Simulation summary

Calculations on orthorhombic V6Ir5AlO24 in Imm2, No. 44 with r2SCAN+U yield an E_form of -1.86 eV/atom.

With DFT (r2SCAN), we obtain for trigonal TmGeO in P-3m1, No. 164 an E_form of -2.42 eV/atom.

Calculations on cubic Zr3InSe4 in Pm-3m, No. 221 with DFT (PBEsol) yield an E_form of -0.85 eV/atom.

Calculations on orthorhombic Ti2BiKO6 in Amm2, No. 38 with DFT (r2SCAN) yield an E_form of -2.67 eV/atom.

Calculations on cubic Cr2BeS4 in Fd-3m, No. 227 with DFT (r2SCAN) yield an E_form of -1.10 eV/atom.

Calculations on Be4TeO7 in F-43m with DFT (r2SCAN) yield an E_form of -2.36 eV/atom.

With r2SCAN+rVV10, we obtain for KPrSnTeSe2 in P3m1 an E_form of -1.40 eV/atom.

Calculations on tetragonal ordered K0.5Na0.5LiMgSiS4 in P-4, No. 81 with r2SCAN+rVV10 yield an E_form of -1.34 eV/atom.

Calculations on loellingite FeAs2 with DFT (r2SCAN) yield an E_form of -0.13 eV/atom. Experiment gives FeAs2 (Pnnm) a formation enthalpy of -86 kJ/mol (powder, high-temperature calorimetry by Stolyarova).

Calculations on orthorhombic CuNaO2 in Pnma, No. 62 with r2SCAN+U yield an E_form of -1.13 eV/atom.

Calculations on triclinic AlGaOs3Si3 in P-1, No. 2 with DFT (r2SCAN) yield an E_form of -0.45 eV/atom.

Calculations on cubic MnReTa2 in Fm-3m, No. 225 with r2SCAN+rVV10 yield an E_form of -0.30 eV/atom.